First-principles data

- RuNi₃Si₂ (space group #99): MACE-MPA-0 (machine-learned potential) bulk modulus B 195 GPa
- TiZr₅C₃ (space group #146): GGA-PBEsol bulk modulus B 120 GPa
- V₆Mo₃AlZn₂ (space group #71): MACE-MPA-0 (machine-learned potential) bulk modulus B 173 GPa
- NbMo₂SiC₄ (space group #156): GGA-PBEsol bulk modulus B 220 GPa
- CdHg3Zn2Se6 (space group P1): GGA-PBEsol (remark: doubtful: differences from other cells or methods may come from unequal k-meshes, smearings or other settings) bulk modulus B 55 GPa
- NaAsTe2 (space group R-3m): vdW-DF-cx bulk modulus B 30 GPa
- Y₃RuZn₂ (space group #123): HSE bulk modulus B 75 GPa
- Ca₄CoCuAg₂N₂ (space group #139): GGA-PBEsol bulk modulus B 73 GPa
- NaCl-type gallium telluride: r²SCAN bulk modulus B 54 GPa; vs observed: GaTe (C2/m): bulk modulus = 36.1 GPa (high-pressure diffraction)
- MoPt₃Al₂ (space group #123): HSE bulk modulus B 239 GPa
- Ba₂Ra₄As₃I₃ (space group #2): GGA-PBEsol bulk modulus B 25 GPa
- Nb₂Co₅Ni (space group #65): MACE-MPA-0 (machine-learned potential) bulk modulus B 210 GPa
- Al₂BPAs₂ (space group #156): GGA-PBEsol bulk modulus B 85 GPa
- HgCd₃S₂Te₂ (space group #156): MACE-MPA-0 (machine-learned potential) bulk modulus B 39 GPa
- MgPbSe₂ (space group #164): GGA-PBEsol bulk modulus B 58 GPa
- Hf4C2AsTe (space group P-6m2): SevenNet-l3i5 (machine-learned potential) bulk modulus B 167 GPa